Calculated properties

Calculations on Na6O2(O2) in Immm, #71 with r²SCAN+rVV10 yield a net magnetization of 0.0 μB per atom.

Calculations on the lutetium uranium carbide LuUC2 in R-3m, #166 with GGA-PBEsol yield a net magnetization of 0.0 μB per atom.

With r²SCAN+rVV10, we obtain for Li2Se2 (dilithium diselenide) in P6_3/mmc, #194 a net magnetization of 0.0 μB per atom.

With r2SCAN meta-GGA, we obtain for the lithium thorium copper phosphide LiThCuP2 in P-3m1, #164 a net magnetization of 0.0 μB per atom.

Calculations on CsSnI3 (caesium tin iodide) in Pmmm, #47 with r2SCAN meta-GGA yield a net magnetization of 0.0 μB per atom.

Calculations on hexagonal lithium zinc antimonide in P6_3mc, #186 with r2SCAN meta-GGA yield a net magnetization of 0.0 μB per atom.

Calculations on SnHPO3 (stannous phosphite) in R3, #146 with r²SCAN+rVV10 yield a net magnetization of 0.0 μB per atom.

Calculations on the cesium lutetium oxide CsLuO2 in R3m, #160 with r2SCAN meta-GGA yield a net magnetization of 0.0 μB per atom.

Calculations on the cesium yttrium magnesium telluride CsYMgTe3 in Cmcm, #63 with r2SCAN meta-GGA yield a net magnetization of 0.0 μB per atom.

Calculations on intermetallic LiYSn in P6_3mc, #186 with r²SCAN+rVV10 yield a net magnetization of 0.0 μB per atom.

With r2SCAN meta-GGA, we obtain for CuPtPS2 in Cmc2_1, #36 a net magnetization of 0.0 μB per atom.

With optB86b-vdW, we obtain for the bismuth tin telluride Bi2SnTe4 in R-3m, #166 a net magnetization of 0.0 μB per atom.

Calculations on SrCaCdAs2 in Cmc21 with HSE06 hybrid DFT yield a net magnetization of 0.0 μB per atom.

Calculations on Hg2MoO4·H2O in P1, #1 with r²SCAN+rVV10 yield a net magnetization of 0.0 μB per atom.

With r²SCAN+rVV10, we obtain for intermetallic Na3AgSn in P-6m2, #187 a net magnetization of 0.0 μB per atom.

Calculations on AsCl5 (arsenic(V) chloride) in Pmmn, #59 with rev-vdW-DF2 yield a net magnetization of 0.0 μB per atom.

Calculations on FeAu3 in P4/mmm with r2SCAN meta-GGA yield a net magnetization of 0.0 μB per atom. Experiment gives FeAu3 (alloy, Fm-3m) a saturation moment per atom of 0.725 μB.

With r2SCAN meta-GGA, we obtain for intermetallic Yb3Rh3Ga8 in Immm, #71 (remark: the magnetic order is undecided) a net magnetization of 0.0 μB per atom.

With optB86b-vdW, we obtain for LuSBr in Pmmn, #59 a net magnetization of 0.0 μB per atom.

Calculations on ICl (iodine(I) chloride) in P2_1/c, #14 with rev-vdW-DF2 yield a net magnetization of 0.0 μB per atom.

With r2SCAN meta-GGA, we obtain for Ti2CH2 in P-3m1, #164 a net magnetization of 0.0 μB per atom.

Calculations on BaBr2Cl4 in I422 with r2SCAN meta-GGA yield a net magnetization of 0.0 μB per atom.

Calculations on SbPS4 (antimony thiophosphate) in C222_1, #20 with HSE06+D3 yield a net magnetization of 0.0 μB per atom.

Calculations on alpha-anhydrous magnesium chloride in R-3m, #166 with r²SCAN+rVV10 yield a net magnetization of 0.0 μB per atom.